{"formula": "K2ScBO4", "sg": "I-4", "xc": "GGA-PBEsol", "lowest zone-center optical phonon frequency (negative if imaginary) [cm^-1]": 45.32}
{"formula": "monoclinic MoOBr2I2", "sg": "No. 12", "xc": "vdW-DF-cx", "lowest zone-center optical phonon frequency (negative if imaginary) [cm^-1]": 52.22}
{"formula": "hexagonal Zr3C2Si", "sg": "No. 194", "xc": "HSE", "lowest zone-center optical phonon frequency (negative if imaginary) [cm^-1]": 67.33}
{"formula": "monoclinic PbSi5", "sg": "No. 12", "case": "biaxially strained by +1.2% in the (001) plane", "xc": "r²SCAN", "lowest zone-center optical phonon frequency (negative if imaginary) [cm^-1]": 42.08}
{"formula": "tetragonal PdAu", "sg": "No. 141", "case": "fixed AuCu cell", "xc": "HSE", "lowest zone-center optical phonon frequency (negative if imaginary) [cm^-1]": 122.4}
{"formula": "orthorhombic InMn2P2", "sg": "No. 65", "xc": "GGA-PBEsol", "remark": "not the ground state", "lowest zone-center optical phonon frequency (negative if imaginary) [cm^-1]": -35.46}
{"formula": "triclinic In2HgCaF10", "sg": "No. 2", "xc": "GGA-PBEsol", "lowest zone-center optical phonon frequency (negative if imaginary) [cm^-1]": 47.53, "average high-frequency dielectric constant": 2.474, "n_∞ (orientational average)": 1.573}
{"formula": "Cd6Te5Se", "sg": "Cm", "xc": "bond-order (force field)", "lowest zone-center optical phonon frequency (negative if imaginary) [cm^-1]": 40.19}
{"formula": "tetragonal AlBa2", "sg": "No. 139", "xc": "r²SCAN", "lowest zone-center optical phonon frequency (negative if imaginary) [cm^-1]": 61.15}
{"formula": "monoclinic Pb2CoI6", "sg": "No. 12", "xc": "r2SCAN+rVV10", "lowest zone-center optical phonon frequency (negative if imaginary) [cm^-1]": 12.95}
{"formula": "orthorhombic ordered W0.5Mo0.5Rh", "sg": "No. 47", "xc": "HISS", "lowest zone-center optical phonon frequency (negative if imaginary) [cm^-1]": 119.5}
{"formula": "cubic GaAuHf", "sg": "No. 216", "xc": "GGA-PBEsol", "lowest zone-center optical phonon frequency (negative if imaginary) [cm^-1]": 157.7, "birefringence (n_e − n_o)": 0.000}
{"formula": "AgBiOSe", "sg": "P4/nmm", "case": "+3% biaxial strain in the (110) plane", "xc": "HSE", "lowest zone-center optical phonon frequency (negative if imaginary) [cm^-1]": -44.90}
{"formula": "La2Zn2AsSbO2", "sg": "P4mm", "case": "+2.4% biaxial strain in the (001) plane, other dimensions held", "xc": "GGA-PBEsol", "lowest zone-center optical phonon frequency (negative if imaginary) [cm^-1]": 46.23}
{"formula": "tetragonal ordered Sn0.25Ge0.75", "sg": "No. 122", "xc": "r²SCAN", "lowest zone-center optical phonon frequency (negative if imaginary) [cm^-1]": 66.22}
{"formula": "orthorhombic NbMo2HfN4", "sg": "No. 25", "xc": "GGA-PBEsol", "lowest zone-center optical phonon frequency (negative if imaginary) [cm^-1]": 143.7, "λ_e-ph": 0.437, "electronic mean free path ℓ at 300 K [nm]": 4.566}
{"formula": "orthorhombic AuRb3Br2", "sg": "No. 71", "xc": "GGA-PBEsol", "lowest zone-center optical phonon frequency (negative if imaginary) [cm^-1]": 34.81, "average high-frequency dielectric constant": 2.958, "n_∞ (orientational average)": 1.720}
{"formula": "orthorhombic MgBa2P2", "sg": "No. 36", "xc": "r²SCAN", "lowest zone-center optical phonon frequency (negative if imaginary) [cm^-1]": 60.39, "average lattice thermal conductivity at 300 K [W/(m·K)]": 2.515, "mean phonon thermal conductivity κ_ph at 300 K, excluding phonon-isotope scattering [W/(m·K)]": 2.536}
{"formula": "Al2SSe2", "sg": "I41md", "xc": "rev-vdW-DF2", "lowest zone-center optical phonon frequency (negative if imaginary) [cm^-1]": 59.29, "average lattice thermal conductivity at 300 K [W/(m·K)]": 2.994, "basal-plane (⊥ c) lattice thermal conductivity at T = 300 K [W/(m·K)]": 3.134, "c-axis phonon thermal conductivity κ_ph at T = 300 K [W/(m·K)]": 2.715, "mean phonon thermal conductivity κ_ph at 300 K, excluding phonon-isotope scattering [W/(m·K)]": 3.028}
{"formula": "trigonal Bi2Mg2Ca", "sg": "No. 164", "case": "biaxially strained by -1.5% in the (0001) plane", "xc": "GGA-PBEsol", "lowest zone-center optical phonon frequency (negative if imaginary) [cm^-1]": 58.14, "average lattice thermal conductivity at 300 K [W/(m·K)]": 4.246, "basal-plane (⊥ c) lattice thermal conductivity at T = 300 K [W/(m·K)]": 4.040, "c-axis phonon thermal conductivity κ_ph at T = 300 K [W/(m·K)]": 4.657, "mean phonon thermal conductivity κ_ph at 300 K, excluding phonon-isotope scattering [W/(m·K)]": 4.262, "experiment": "unstrained Bi2Mg2Ca (P-3m1): thermal conductivity = 2.91 W/(m K) (polycrystal, 295 K, less the electrons' part, measured total less Wiedemann-Franz electronic part); unstrained Bi2Mg2Ca (P-3m1): thermal conductivity = 2.9 W/(m K) (polycrystal, 302 K, less the electrons' part)"}
{"formula": "zinc telluride", "case": "biaxially strained by -1.5% in the (001) plane", "xc": "r²SCAN", "lowest zone-center optical phonon frequency (negative if imaginary) [cm^-1]": 179.8, "basal-plane (⊥ c) lattice thermal conductivity at T = 300 K [W/(m·K)]": 20.65, "c-axis phonon thermal conductivity κ_ph at T = 300 K [W/(m·K)]": 21.06, "experiment": "unstrained ZnTe (F-43m): thermal conductivity = 13.21 W/(m K) (295 K, photopyroelectric diffusivity and effusivity); unstrained ZnTe (cubic, F-43m): thermal conductivity = 0.18 W/(cm K) (300 K)"}
{"formula": "hexagonal Rh3Ta", "sg": "No. 194", "xc": "GGA-PBEsol", "lowest zone-center optical phonon frequency (negative if imaginary) [cm^-1]": 107.4}
{"formula": "AuAlF6", "sg": "R-3", "xc": "GGA-PBEsol", "remark": "doubtful: a missing or small moment may come from starting with too little spin, or none", "lowest zone-center optical phonon frequency (negative if imaginary) [cm^-1]": -216.1}
{"formula": "hexagonal Ag2Au3Ba", "sg": "No. 191", "xc": "MACE-MPA-0 (machine-learned potential)", "lowest zone-center optical phonon frequency (negative if imaginary) [cm^-1]": 25.43}